Simulation summary

Within WC, CaF2-type Al₂Pt is found to have an incompressibility of 132 GPa.
LiScC₂ in P4/nmm was studied in PET-OMat-S (machine-learned potential), where its enthalpy of formation equals -0.34 eV/atom.
Within DFT (PBEsol), ZnGaInO₄ in R3m (+3% [0001] uniaxial strain) is found to have a CBM effective mass of 0.18 m0. As measured, unstrained ZnGaInO4 (R-3m) has an electron mass of 0.2 m_e (Seebeck coefficient against carrier density).
Within EAM (force field), Cu₄AgPt in Pm (under biaxial strain of +0.5% in the (001) plane) is found to have a strain-induced change in total energy of 0.401 meV atom⁻¹ and a direction-averaged in-plane stress σ_ip (positive for tension) of 0.974 GPa.
Within SevenNet-l3i5 (machine-learned potential), monoclinic AlNbO4 in C2/m (-4.5% biaxial strain in the (001) plane) (remark: without LO-TO splitting) is found to have a maximum zone-center phonon frequency (no LO-TO splitting) of 936 cm⁻¹.
Within r2SCAN+rVV10, Sn₂VMoSe₈ in P2/m (under 4 GPa) is found to have a theoretical E_g of 0.00 eV.
An atomically thin sheet of CoNbTe₂ was studied in DFT (PBEsol), where its frequency of the lowest Γ-point optical mode (negative values denote imaginary frequencies) equals 39.41 cm⁻¹.
karrooite (Ti₂MgO₅) in Cmcm was studied in DFT (r2SCAN), where its enthalpy of formation equals -3.26 eV/atom. Experiment gives it a formation enthalpy of -2509 kJ/mol (298 K, NIST-JANAF thermochemical tables).
Within DFT (PBEsol), BiCuLi in F4̄3m is found to have a mass density of 7.552 g/cc, an average nearest-neighbor distance of 2.712 Å, a lattice parameter a of 6.264 Å and a ⟨d⟩ from the Cu site to its 4 NNs of 2.712 Å.
Ga₆NiFe₂Y in Pmmn was studied in DFT (PBE), where its largest single-site spin moment (m_max) equals 1.860 Bohr magnetons.
Within DFT (r2SCAN), W₂GaCuO₈ in P2 (-1.2% [001] uniaxial strain) is found to have a lattice parameter a of 4.628 Å, a lattice parameter b of 5.674 Å, a lattice parameter c of 4.866 Å, a mass density of 8.173 g/cc, an average nearest-neighbor distance of 1.875 Å and a smallest first-neighbour distance of copper of 2.048 Å.
Within DFT (PBE), CoRuMo₂Si₂ in Pmmm is found to have a longest Si bond length in the first coordination shell of 3.031 Å.
Ti₂LaKO₆ in Fm3̄m was studied in DFT (PBE) (remark: doubtful: the cells may differ in a second way, such as a distortion that only some of them made, so their differences needn't come from the stated change), where its theoretical E_g equals 1.74 eV.
Within MS2, an atomically thin sheet of GeBiSbTe₄ is found to have an ionisation energy of 5.17 eV.
CrMoSe₆ in Pm was studied in PBE+D3(BJ), where its enthalpy of formation equals 0.05 eV/atom.
Nb2W2Se7Te in Cm was studied in DFT (LDA) (remark: doubtful), where its DOS within ~0.4 eV of E_F equals 0.471 states/eV per atom.
Within PET-MAD-S 1.6 (machine-learned potential), ZrCuGa2 in P4/nmm is found to have a volume of 16.7 Å³ per atom.
WS₃ in P6/mmm was studied in DFT (LDA) (remark: doubtful: it includes the strain energy of another functional's geometry), where its energy difference ΔE with respect to the P4/nmm phase equals -6.02 meV atom⁻¹.
Zr4CoHg in I422 was studied in DFT (PBE), where its volume equals 20.4 Å³ per atom.
Within DFT (r2SCAN), SnPb₂SeTe₂ in Cm (under biaxial strain of -2.25% in the (100) plane) is found to have a lattice parameter a of 23.82 Å, a lattice parameter b of 4.393 Å, a lattice parameter c of 7.709 Å, a mass density of 7.549 g/cc, an average nearest-neighbor distance of 3.051 Å and a smallest first-neighbour distance of selenium of 2.967 Å.
Be₃HgS₂Se₂ in Pmm2 was studied in PET-MAD-S 1.6+D3(BJ) (machine-learned potential), where its incompressibility equals 78 GPa.
Within PET-MAD-S 1.6 (machine-learned potential), ordered Sn₂.₅Ge₀.₅C₂ in Imm2 is found to have an isotropic shear modulus μ (Hill approximation) of 63.76 GPa, a Hill-averaged Young's modulus of 159.9 GPa, an isotropic Poisson ratio (VRH) of 0.254, a Vickers hardness H_V from an empirical formula of 9.628 GPa, an aggregate compressional wave velocity V_P of 5.416 km/s and a transverse elastic wave velocity in the polycrystal of 3.111 km/s.
Ti2Pt2GeSi in P-4m2 was studied in PET-OMat-S (machine-learned potential), where its isotropic shear modulus μ (Hill approximation) equals 63.60 GPa, its Hill-averaged Young's modulus equals 168.1 GPa, its single-crystal elastic constant C11 equals 254.6 GPa, its single-crystal elastic constant C12 equals 88.14 GPa, its single-crystal elastic constant C13 equals 128.8 GPa and its single-crystal elastic constant C33 equals 214.4 GPa.
Within DFT (PBEsol), CuNiMn₂Sb₂ in R3m (uniaxial [0001] strain of +1.6%, laterally clamped) is found to have an average nearest-neighbor distance of 2.547 Å, a smallest first-neighbour distance of antimony of 2.546 Å and a longest Sb bond length in the first coordination shell of 2.954 Å.